{"compound": "reidite (zirconium(IV) silicate)", "system": "(101) slab, thickness t = 12.9 Å", "method": "HSE06@PBE", "electron affinity [eV]": 1.53}
{"compound": "zinc-blende CdS", "space_group": "F-43m", "system": "(110) surface, 4.2 Å film", "method": "vdW-DF-cx", "calculated direct band gap [eV]": 2.003, "measured": "bulk CdS (sphalerite, F-43m): band gap 2.4 eV"}
{"compound": "rhombohedral Bi1 Sb1 Sn1 Te4", "space_group": "No. 160", "system": "two-dimensional structure, 1L", "method": "LAK", "remark": "doubtful: the k-points may have missed a band edge, or a crossing of bands", "calculated band gap [eV]": 0.86}
{"compound": "fcc nickel", "system": "(001) slab, thickness t = 3.5 Å", "method": "EAM (force field)", "surface formation energy [J m-2]": 1.91, "measured": "Ni (fcc, Fm-3m): mean surface energy 2.27 J/m² (best value, extrapolated to 0 K)"}
{"compound": "tetragonal Co5 Fe4 Ni1 Ru2", "space_group": "No. 139", "method": "r²SCAN", "remark": "doubtful: it includes the strain energy of another functional's geometry", "E_f [eV/atom]": 0.10}
{"compound": "monoclinic Ga1 In3 Sb4", "space_group": "No. 8", "system": "(010) slab, thickness t = 4.6 Å", "method": "GGA-PBE", "calculated band gap [eV]": 1.00}
{"compound": "trigonal Ge1 Si2 Sn1", "space_group": "No. 156", "system": "(11-20) slab, 6.1 Å layer with hydrogen surface passivation", "method": "GGA-PBE", "electron affinity [eV]": 3.08}
{"compound": "Co2NiAl", "space_group": "I4/mmm", "system": "(100) surface, 3.5 Å film", "method": "GGA-PBE", "DOS near E_F (about ±0.2 eV) [states/eV per atom]": 0.847, "spin polarization P close to the Fermi level [%]": -49.90, "maximum spin magnetic moment on a single atom [μB]": 1.613}
{"compound": "tetragonal Fe2 Ni1", "space_group": "No. 139", "method": "GGA-PBEsol", "magnetization M [μB/atom]": 1.86}
{"compound": "Hg3SnS4", "space_group": "Cmmm", "method": "r²SCAN", "DOS near E_F (about ±0.4 eV) [states/eV per atom]": 0.228, "maximum phonon frequency at Γ (simulation cell) [cm-1]": 244.0}
{"compound": "trigonal Mo1 Nb1 Se3 Te1", "space_group": "No. 156", "system": "Nb_i^{0} center, 24-site supercell", "method": "r2SCAN+rVV10", "largest displacement of a host atom [angstrom]": 0.043}
{"compound": "tetragonal Ge1 Si1 W1", "space_group": "No. 107", "system": "Ge_W^{0} center, vs. pure elements, 27 atoms/cell", "method": "PET-OMat-S (machine-learned potential)", "defect formation energy [eV]": 3.67}
{"compound": "Li2TaNbO6", "space_group": "R3", "method": "optB88-vdW", "remark": "doubtful: it includes the strain energy of another functional's geometry", "energy of mixing ΔE_mix (reference states: LiNbO3 and LiTaO3, both in space group R3c) [meV/atom]": 1.422}
{"compound": "h-magnesium monoxide", "system": "(11-20) slab, thickness t = 8.8 Å", "method": "r2SCAN+D3(BJ)", "calculated band gap [eV]": 3.60, "measured": "bulk MgO (Fm-3m): band gap 7.8 eV"}
{"compound": "beta-antimony dioxide", "system": "(001) slab, thickness t = 6.5 Å", "method": "GGA-PBEsol", "mean nearest-neighbour distance [angstrom]": 1.949, "distance between the top and bottom atomic planes of the slab [angstrom]": 6.576, "closest atom–atom distance [angstrom]": 1.930}
{"compound": "orthorhombic Al7 Ga1 N8", "space_group": "No. 25", "system": "V_Al^{0} center (site 4 of 5), 32-site supercell", "method": "GGA-PBEsol", "average outward breathing displacement of the defect's nearest neighbours [angstrom]": 0.241, "largest displacement of a host atom [angstrom]": 0.250}